How well do first-principles methods describe In4GeS4 (Pa-3)?

Volume. Calculations give 25.87 Å³/atom with DFT (r2SCAN), 25.71 Å³/atom with r2SCANh, 25.18 Å³/atom with r2SCAN+rVV10, 24.92 Å³/atom with HSEsol and 26.13 Å³/atom with hybrid DFT (HSE06). Measurements give 24.75 Å³/atom (diffraction).